Simulation summary

With DFT-PBE, we obtain for YCd3In4 (P4/mmm) a ΔHf of -0.1 eV atom⁻¹. Calculations on orthorhombic Ba2TiO4 (barium orthotitanate) (#63) with DFT-r2SCAN yield a ΔHf of -3.3 eV atom⁻¹. In experiments on Ba2TiO4 (P21/c), the formation enthalpy is -2243 kJ/mol. With r2SCAN+rVV10, we obtain for trigonal BSe2Ta2 (#164) a ΔHf of -0.9 eV atom⁻¹. With DFT-r2SCAN, we obtain for cubic FePTa (#216) a ΔHf of -0.6 eV atom⁻¹. Calculations on rhombohedral K2O6SbTa (#146) with DFT-r2SCAN yield a ΔHf of -2.3 eV atom⁻¹. Calculations on rhombohedral AcKO6Sn2 (#155) with DFT-r2SCAN yield a ΔHf of -2.4 eV atom⁻¹. Calculations on cubic Dy2Ti2O7 (dysprosium titanate) (#227) with DFT-r2SCAN yield a ΔHf of -3.7 eV atom⁻¹. Calculations on BaIrAs (P63/mmc) with r2SCAN+rVV10 yield a ΔHf of -0.8 eV atom⁻¹. With r2SCAN+D4, we obtain for tetragonal SeCl2 (selenium dichloride) (#92) a ΔHf of -0.3 eV atom⁻¹. Calculations on Rb3GeS3 (C2/m) with r2SCAN+rVV10 yield a ΔHf of -1.1 eV atom⁻¹. With DFT-r2SCAN, we obtain for AlB2-type molybdenum diboride a ΔHf of -0.3 eV atom⁻¹. Experimentally, it has a formation enthalpy of -96.2 kJ/mol (hexagonal, 298 K). With r2SCAN+rVV10, we obtain for cubic MgTe (magnesium telluride) (#216) a ΔHf of -1.0 eV atom⁻¹. Measurements on MgTe (wurtzite, P63mc) find a formation enthalpy of -209.3 kJ/mol (298 K).